* La2Ni3 intermetallic (#64): PBEsol volume per atom 18.4 Å³/atom; vs expt.: volume = 19.68 Å³/atom (diffraction)
* Zr4MnPd3 intermetallic (#123): BEEF-vdW volume per atom 18.3 Å³/atom
* ordered Hf2Te2.5S0.5 (#12): PET-MAD-S 1.6 (machine-learned potential) volume per atom 26.3 Å³/atom
* SrAg3Al2 (P6/mmm): r²SCAN+rVV10 volume per atom 20.4 Å³/atom
* TaCr4Al3 intermetallic (#123): MACE-MPA-0 (machine-learned potential) volume per atom 14.4 Å³/atom
* CoRh intermetallic (#164): PBEsol volume per atom 12.1 Å³/atom
* iron nickel boride FeNi2B (#62), +1.5% isotropic strain within the (001) plane: SevenNet-0 (machine-learned potential) volume per atom 9.8 Å³/atom
* niobium vanadium antimonide NbV2Sb (#40): r²SCAN volume per atom 16.1 Å³/atom
* Na5FCl4 (I4/mmm): r²SCAN volume per atom 22.0 Å³/atom
* SrCuCrS3 (P21/m), spins parallel: PBEsol volume per atom 18.2 Å³/atom
* CdFeC2O6 (#148), alternating spin-up and spin-down (10-11) planes: r²SCAN volume per atom 10.5 Å³/atom
* PdAl2 intermetallic (#225): PBEsol volume per atom 17.0 Å³/atom
* BaSrMnZn2As2O2 (#107), +1% isotropic strain within the (001) plane: r²SCAN volume per atom 18.8 Å³/atom
* InAl3STe5 (#8), under an applied pressure of 4.5 GPa: rVV10 volume per atom 27.4 Å³/atom
* nickel sulfide NiS2 (#58): PET-OMat-S (machine-learned potential) volume per atom 15.1 Å³/atom; vs expt.: NiS2 (Pa-3): volume = 15.32 Å³/atom (295 K, diffraction)
* Au4Ag4Cd intermetallic (#139): r²SCAN volume per atom 17.6 Å³/atom